DFT results

* Au2MgMn, film, in (110) orientation,, about 9 Å thick, with Al for the outermost Mg: DFT-r2SCAN near-Fermi-level density of states (DOS, window half-width ≈ 0.2 eV) 0.362 states/eV per atom, spin polarization near the Fermi level -21.70 %, maximum local spin moment 4.480 μB
* CdPb5Se3Te3 (Pmm2, #25), Al_Pb (site 3 of 5), 1 in 10: DFT-r2SCAN theoretical largest spacing between adjacent energy levels near the Fermi level 0.534 eV, theoretical ε(lowest unoccupied) − ε(highest occupied) 0.000 eV
* Au6MgZn5 (Immm, #71), (001)-oriented surface, 13.1 Å film: r2SCAN+SOC theoretical bandgap 0.00 eV
* Nb4Ni2S8SeTe3 (P1, #1): HISS+SOC (remark: doubtful: it includes the strain energy of another functional's geometry) ΔE_mix vs. C2/m NiNb2S4Se2 and C2/m NiNb2S4Te2 -1.083 meV/atom
* Al4GaRhSc (P4/mmm, #123), In_Al, 1 in 16: DFT-r2SCAN near-Fermi-level density of states (DOS, window half-width ≈ 0.4 eV) 0.269 states/eV per atom
* Fr2TlTaO4 (Imm2): DFT-r2SCAN theoretical largest spacing between adjacent energy levels near the Fermi level 4.047 eV, theoretical ε(lowest unoccupied) − ε(highest occupied) 4.047 eV
* CdHg2Se2Te (Cmc21, #36), (100)-oriented surface, 19.8 Å film: DFT-PBEsol ionization potential 5.22 eV
* m-LaNbO4, Sc_La, 25% Sc: DFT-PBEsol theoretical largest spacing between adjacent energy levels near the Fermi level 3.473 eV, theoretical ε(lowest unoccupied) − ε(highest occupied) 3.473 eV [measured: undoped LaNbO4 (monoclinic fergusonite, C2/c): band gap 4.35 eV (powder, UV-vis diffuse reflectance)]
* AlInScY (F-43m, #216), (110)-oriented surface, 5.0 Å film: MACE-MPA-0 (machine-learned potential) γ_surf 0.88 J/m2
* Fe6InN2Zn (Fm-3m, #225): PBEsol+DMFT maximum long-time d-shell magnetic moment in the paramagnetic phase 1.242 μB, largest instantaneous d-shell moment m_inst 2.078 μB
* KHBrI (Pm), Cl substituting for I, 1 in 8: GW (G0W0 from r2SCAN) theoretical largest spacing between adjacent energy levels near the Fermi level 6.261 eV, theoretical ε(lowest unoccupied) − ε(highest occupied) 6.261 eV
* Mo3TaTi (Fmm2, #42), (110)-oriented surface, 10.4 Å film: r2SCAN+SOC WF 3.85 eV
* InN3Sc2 (Pmmn, #59), (010)-oriented surface, 9.1 Å film: BEEF-vdW (remark: doubtful: it includes the strain energy of another functional's geometry) γ_surf 1.00 J/m2
* CuInS2 (Pnma, #62), (100)-oriented surface, 12.8 Å film: r2SCAN+SOC (remark: doubtful: it includes the strain energy of another functional's geometry) γ_surf 0.38 J/m2
* SbSe4Ti (C2/m, #12), free-standing 2D crystal, 1 layer: r2SCAN+rVV10 near-Fermi-level density of states (DOS, window half-width ≈ 0.2 eV) 0.374 states/eV per atom
* Mn2Rh4AlSi (P4/mmm): DFT-r2SCAN magnetization M 1.15 Bohr magnetons per atom